DFT results

r2SCAN gives PtPd3Te2Se6 (space group P1) a density of states N(E) averaged over approximately EF ± 0.4 eV of 0.377 states/eV per atom.
PBEsol gives IrRu (space group I41/amd) a volumetric mass density of 17.81 g cm⁻³, an average nearest-neighbor distance ⟨dNN⟩ of 2.684 angstrom, an a-axis lattice constant of 3.796 angstrom, a unit-cell parameter c of 7.589 angstrom and a mean bond length between the Ru site and its 12 nearest neighbours of 2.684 angstrom.
r2SCAN predicts that gray tin (Sn) has a Poisson's ratio from the Hill-averaged bulk and shear moduli of 0.252, an estimated Vickers hardness (empirical correlation) of 3.825 GPa, a longitudinal sound velocity vl (polycrystalline) of 3.704 km s⁻¹, an aggregate shear-wave velocity VS of 2.132 km s⁻¹ and an elastic-constant Debye temperature TD of 214.7 K. When Sn (Fd-3m) is measured, the Debye temperature is 210 K (gray). When Sn (I41/amd) is measured, the Poisson's ratio is 0.34 (298 K) and the transverse speed of sound is 1.67 km/s (298 K, rolled). When Sn (bct, I41/amd) is measured, the Vickers hardness is 5 kgf/mm² (annealed). When Sn (phase not stated) is measured, the longitudinal speed of sound is 3.32 km/s (bulk (plate) velocity).
r2SCAN+rVV10 predicts that Sc2ZnGeO5 (space group P3m1) has an electron effective mass m* of 0.52 m0.
HSE06 gives ZnS (space group P63mc) (under 10 GPa pressure) a calculated band gap of 3.84 eV. As measured, ZnS (phase not stated) at ambient pressure has a band gap of 3.68 eV (bulk, approximate value).
SevenNet-l3i5 (machine-learned potential) gives CdZn4O5 (space group Immm) (+4.5% [010] uniaxial strain) a volume of 11.1 Å^3/atom.
r2SCAN+SOC gives Sc2CoGa (space group P4/mmm) a calculated band gap of 0.00 eV.
DSH predicts that Bi2Te3O10 (space group C2/c) ((001) plane strained biaxially by -2.25%) has a calculated band gap of 4.77 eV.
r2SCAN+rVV10 gives C10HgMn2O10 (space group P-1) (at 1.5 GPa) a volume of 13.6 Å^3/atom. When C10HgMn2O10 (P-1) at ambient pressure is measured, the volume is 16.19 Å³/atom (diffraction).
HSE06 predicts that SrMgAl4 (space group F-43m) has a ΔEf of -0.09 eV per atom.
r2SCAN predicts that SrPb2SnTe3S (space group Pm) has a volume of 33.7 Å^3/atom.
PET-OMat-S (machine-learned potential) predicts that Fe2CoNi4 (space group Imm2) has a ΔEf of -0.02 eV per atom.